Formula	Symmetry	lab value	Method	Cell volume per atom [Å³/atom]
rhombohedral MgMn4O8	R-3m	-	r²SCAN+U	11.2
cubic CsNa3Pb4Br12	Im-3	-	r²SCAN+rVV10	35.0
hexagonal Ti10Sn3Sb3	P-62m	-	r²SCAN	18.9
Ti5Si2Te	I4/mcm	-	r²SCAN	16.3
tetragonal Ca2RuAgN	P4/mmm	-	r²SCAN	19.2
orthorhombic Hf6MnCo5	Cmmm	-	r²SCAN	15.8
tetragonal MgPd5Au2	I4/mmm	-	r²SCAN	15.6
BaPt2Ge	Pnma	-	r²SCAN	22.9
monoclinic Sn6AsTe3Se2	C2/m	-	r²SCAN+rVV10	28.4
monoclinic Ca2Zn3Ga2	C2/m	-	r²SCAN	19.9
monoclinic CsSnI2Cl	Cm	-	r²SCAN+rVV10	42.5
CuSeO3·2H2O	P212121	volume = 10.24 Å³/atom (diffraction)	r²SCAN+U	10.1
monoclinic Sc2AlN	C2/c	-	r²SCAN	16.1
tetragonal Ba5MgIn4	P4/mmm	-	r²SCAN	39.4
Ba3PtAs4	Immm	-	r²SCAN+rVV10	29.9
orthorhombic Fr3H2F	Immm	-	r²SCAN+rVV10	30.9
monoclinic Cs3PuSb2Te6	C2/m	-	r²SCAN+rVV10	39.7
orthorhombic Sr3LaFe2O8	Amm2	-	r²SCAN+U	13.4
rhombohedral Li4SmTm3Te8	R-3m	-	r²SCAN+rVV10	28.1
tetragonal Sc2IrAl	P4/mmm	-	r²SCAN	17.9
orthorhombic MgIr3	Imm2	-	r²SCAN	14.4
orthorhombic Tl4I3F	Immm	-	r²SCAN+rVV10	37.8
tetragonal Ba3Co4Sn16	I4/mmm	-	r²SCAN	26.1
hexagonal TiPtAl	P63/mmc	-	r²SCAN	15.6